Ca4IrO6 (R-3c)
functional: r²SCAN
lattice constant a: 9.345 Å
lattice constant c: 11.19 Å
measured: a = 9.303, c = 11.086 Å (rhombohedral K4CdCl6-type, single crystal, hexagonal setting, single-crystal X-ray diffraction)

NbSn4S8Se2 (P-3m1), Sb(Sn) defect (next to 3 S and 3 Se), 1 in every 16 substituted
functional: r2SCAN+D3(BJ)
lattice constant a: 3.641 Å
lattice constant c: 29.96 Å
mean distance from the doped site to its 6 nearest neighbours: 2.660 Å
change in volume per atom: 0.195 %